1. Hf<sub>2</sub>Nb<sub>2</sub>CN<sub>3</sub> (P4mm): DFT-HSE06 average volume per atom 11.2 A^3/atom
2. Be<sub>2</sub>CdZn<sub>2</sub>Te<sub>5</sub> (I-4m2): HSEsol computed band gap E<sub>g</sub> 2.28 eV
3. Al<sub>3</sub>NPAs (P3m1), -0.5% (11-20) biaxial strain: DFT-r2SCAN (remark: without LO-TO splitting) highest phonon wavenumber at q = 0 (without LO–TO splitting) 700 1/cm
4. Cu3Ti-type Cu<sub>3</sub>Sn, -1.2% (010) biaxial strain: PBEsol+D3(BJ) DOS within ~0.2 eV of E<sub>F</sub> 0.258 states/eV per atom
5. Sc<sub>3</sub>TaN<sub>4</sub> (Cmmm): OFR2 DOS within ~0.2 eV of E<sub>F</sub> 0.224 states/eV per atom
6. MgZn<sub>3</sub>O<sub>4</sub> (P3m1): DFT-HSE06 computed minimum direct band gap 2.918 eV; vs measured: Mg0.25Zn0.75O (alloy, wurtzite, P63mc): band gap 3.8 eV (film, 300 K, optical absorption)
7. Co<sub>2</sub>PtPdSi<sub>2</sub> (P4mm): DFT-r2SCAN (remark: without LO-TO splitting) highest phonon wavenumber at q = 0 (without LO–TO splitting) 434 1/cm
8. CsYSe2 (R-3m), on the lattice of CsLaSe2: DFT-PBEsol lowest optical phonon frequency at Γ (imaginary shown as negative) 47.03 1/cm, average high-frequency dielectric constant 5.493, static refractive index n(0) averaged over directions 2.344, birefringence (n<sub>e</sub> − n<sub>o</sub>) -0.257
9. YSbO4 (I41/a): HISS lowest optical phonon frequency at Γ (imaginary shown as negative) 106.2 1/cm
10. CaZnLaAg (P4mm): DFT-PBEsol (remark: doubtful) average electron speed at the Fermi level 3.350 10⁵ m/s
11. BaMg2In2 (I4/mmm): DFT-r2SCAN average volume per atom 29.9 A^3/atom
12. orthorhombic SiS2 (Ibam): AFQMC cohesive energy per atom 4.369 eV per atom; vs measured: cohesive energy 4.21 eV per atom (heats of formation)
13. HfTiMoZn (P4mm): PET-OMat-S (machine-learned potential) average volume per atom 17.2 A^3/atom
14. BaPdZn<sub>2</sub> (R-3m): PET-OMAD-S (machine-learned potential) G<sub>Hill</sub> 17.48 GPa, Hill-averaged Young's modulus 46.98 GPa, elastic constant C<sub>11</sub> 108.5 GPa, elastic constant C<sub>12</sub> 58.18 GPa, elastic constant C<sub>13</sub> 21.59 GPa, elastic constant C<sub>33</sub> 63.18 GPa
15. PtCu2Al (F-43m): BEEF-vdW enthalpy of formation -0.44 eV per atom
16. Cd<sub>4</sub>HgS<sub>5</sub> (I-4m2): DFT-r2SCAN average volume per atom 25.5 A^3/atom
17. Zr3Cu3SiGe2 (P-62m): DFT (LDA) DOS within ~0.2 eV of E<sub>F</sub> 0.513 states/eV per atom
18. Co<sub>9</sub>Ni<sub>2</sub>Ir (P-62m): r2SCAN+rVV10 DOS within ~0.4 eV of E<sub>F</sub> 0.769 states/eV per atom, DOS spin polarization near E<sub>F</sub> -59.27 %, maximum local spin moment 1.919 Bohr magnetons, alloy formation enthalpy from the P-6m2 parent compounds Co<sub>3</sub>Ni and Co<sub>3</sub>Ir -20.83 meV per atom
19. Cu<sub>5</sub>Ag<sub>3</sub> (Amm2): EAM (force field) (remark: without LO-TO splitting) highest phonon wavenumber at q = 0 (without LO–TO splitting) 216 1/cm
20. TaRuAs (F-43m): PET-MAD-S 1.6+D3(BJ) (machine-learned potential) enthalpy of formation -0.55 eV per atom
21. SrCa3S4 (P4/mmm): BEEF-vdW (remark: doubtful) effective mass of electrons 0.46 m₀
22. In<sub>2</sub>Sb<sub>2</sub>TeSe<sub>5</sub> (Pm): HISS effective mass of electrons 0.16 m₀
23. In<sub>4</sub>BP<sub>5</sub> (R3m): PET-OMAD-S (machine-learned potential) elastic constant C<sub>44</sub> 29.04 GPa, Poisson's ratio (Voigt–Reuss–Hill average) 0.329, calculated Vickers hardness (empirical relation) 4.116 GPa, longitudinal wave speed c<sub>L</sub> in a polycrystal 4.831 km/s, isotropic aggregate V<sub>S</sub> 2.437 km/s, Debye temperature from elastic constants 287.7 K
24. CuAu-ordered copper aluminium diselenide: rSCAN (remark: doubtful: it includes the strain energy of another functional's geometry) enthalpy of formation -0.75 eV per atom
25. Li<sub>2</sub>CaThTe<sub>4</sub> (P2/m): PET-OMat-S (machine-learned potential) enthalpy of formation -1.24 eV per atom
26. Hf4PdPt3Ge4 (P-43m): DFT-PBEsol average volume per atom 18.9 A^3/atom
27. CaNiGe (P4/nmm): DFT-HSE06 DOS within ~0.2 eV of E<sub>F</sub> 0.530 states/eV per atom
28. BaAgP (P-6m2): DFT-PBEsol (remark: without LO-TO splitting) highest phonon wavenumber at q = 0 (without LO–TO splitting) 233 1/cm
29. GaS (Pnnm), +1% uniaxial strain along [100]: RS-DDH computed minimum direct band gap 3.036 eV; vs measured: unstrained GaS (hexagonal layered, P63/mmc): smallest direct gap 3.1 eV
30. HfZr2N2 (Immm): DFT-HSE06 lowest optical phonon frequency at Γ (imaginary shown as negative) 125.5 1/cm
31. BeTe (beryllium telluride) (F-43m), shear strain of +6.75% between the [110] and [001] directions: DFT-PBEsol energy difference ΔE with respect to the unstrained lattice 15.83 meV per atom, shear stress component 3.413 GPa
32. GaAlB<sub>2</sub>Sb<sub>4</sub> (Pmm2), +1% (001) biaxial strain: PBE0+SOC computed minimum direct band gap 0.968 eV, energy difference ΔE with respect to the unstrained lattice 1.995 meV per atom, average in-plane stress (tensile positive) 1.362 GPa